[SCAN] rhombohedral Bi2FeAlO6 (bismuth iron aluminum oxide) (space group R3, no. 146), uniaxial ε_[0001] = +3%, ε_⊥ = 0: largest spin moment on one atom = 4.058 μB
[HSE06] orthorhombic HfWTiO6 (hafnium tungsten titanium oxide) (space group Imm2, no. 44): largest spin moment on one atom = 1.028 μB
[PBE+D2] hexagonal ordered MnS0.5Te0.5 (space group P-6m2, no. 187), [11-20], [0001] shear strain component = +3.6% (remark: doubtful: differences from other cells or methods may come from unequal k-meshes, smearings or other settings): largest spin moment on one atom = 3.853 μB
[LDA] yavapaiite-type BaMoP2O8, uniaxial ε_[001] = +2%, ε_⊥ = 0: largest spin moment on one atom = 1.550 μB [measured: unstrained BaMoP2O8 (monoclinic yavapaiite-type, C2/m): ordered moment = 1.42 μB (for Mo, 1.5 K, neutron powder diffraction)]
[PBE] tetragonal NaMnAs (sodium manganese arsenide) (space group P4/nmm, no. 129), [110], [001] shear strain component = +2.25%: largest spin moment on one atom = 3.429 μB, energy relative to the unstrained cell = 0.712 meV/atom, shear stress = 0.519 GPa [measured: unstrained NaMnAs (tetragonal Cu2Sb-type, P4/nmm): ordered moment = 4 μB (powder, for Mn, neutron diffraction)]
[PBE] rhombohedral LiMn4O8 (lithium manganese oxide) (space group R-3m, no. 166): largest spin moment on one atom = 2.705 μB
[r²SCAN] rhombohedral manganese orthotellurate (space group R-3, no. 148), (11-20) in-plane biaxial strain of -2.25% (remark: not the ground state): largest spin moment on one atom = 4.533 μB, energy relative to the unstrained cell = 8.732 meV/atom, mean in-plane stress, positive in tension = -5.048 GPa
[LDA] tetragonal Sr2TiMnO6 (strontium titanium manganese oxide) (space group P4/mmm, no. 123), ordered P4/mmm structure with 33% unlike-atom pairs: largest spin moment on one atom = 2.489 μB, energy relative to the Fm-3m order = 31.66 meV/atom
[LDA] La4Al3FeO12 (space group Im-3m): largest spin moment on one atom = 4.058 μB
[PBE+U] hexagonal MnHgO2 (manganese mercury oxide) (space group P63/mmc, no. 194): largest spin moment on one atom = 3.640 μB
[PBE] orthorhombic Mn2Co2N (manganese cobalt nitride) (space group Cmmm, no. 65), [010], [100] shear strain component = +1.5%: largest spin moment on one atom = 2.450 μB
[r²SCAN] O3-type Na3BiNi2O6: largest spin moment on one atom = 1.660 μB [measured: ordered moment = 2.16 μB (for Ni, 2 K, saturation magnetisation per Ni above 8.3 T)]